SevenNet-0 (machine-learned potential) predicts that neutral V_Mg (site 2 of 2) in rhombohedral TiMg2GeO6 (R3, no. 146) (40-atom simulation cell, with respect to the elemental phases) has a defect formation energy of 7.69 eV.

DFT-PBE gives the (001) face of tetragonal Pd4Se (P-421c, no. 114) (slab thickness = 5.6 Å) a density of states within about 0.2 eV of the Fermi level of 0.831 states/eV per atom.

DFT-PBEsol gives neutral V_O in tetragonal germanium oxide (24-atom simulation cell) a calculated widest gap near the Fermi level of 1.321 eV and a calculated gap between filled and empty levels of 1.321 eV. Experiment gives undoped GeO2 (rutile, P42/mnm) a band gap of 4.68 eV (10 K, optical absorption).

HSE06@PBE gives the (0001) face of beta-silicon nitride (P63/m, no. 176) (slab thickness = 7.3 Å) an ionization energy of 6.69 eV.

DFT-PBEsol gives monoclinic yttrium tantalate (P21, no. 4) a bulk modulus of 168 GPa.

DFT-PBEsol gives the (100) face of monoclinic ordered Ta0.2Nb0.8Ru (C2/m, no. 12) (slab thickness = 13.2 Å) a density of states within about 0.2 eV of the Fermi level of 0.681 states/eV per atom.

WC predicts that the (100) surface of Cu2Zn (I4/mmm) (6.6 Å film) has a density of states within about 0.2 eV of the Fermi level of 0.352 states/eV per atom.

SevenNet-0 (machine-learned potential) gives the (001) face of δ′-dititanium nitride (slab thickness = 6.6 Å) a surface energy of 1.89 J/m2.

WC gives tetragonal ordered Al0.25In0.25Ga0.5Sb (P-42m, no. 111) (remark: doubtful: it includes the strain energy of another functional's geometry) an energy of mixing from Al3InSb4 and InGa3Sb4 in the P-43m structure of 2.910 meV/atom.

vdW-DF2 predicts that the (0001) surface of Fe3Ni2 (R-3m) (8.1 Å film) has a work function of 3.62 eV.

PBEsol+D3 gives InGaSe2 (P3m1) a calculated smallest direct gap of 0.249 eV.

SevenNet-l3i5+D3(BJ) (machine-learned potential) gives an atomically thin sheet of rhombohedral bismuth triselenide (R-3m, no. 166) (number of layers: 2) a cleavage energy of 0.39 J/m2.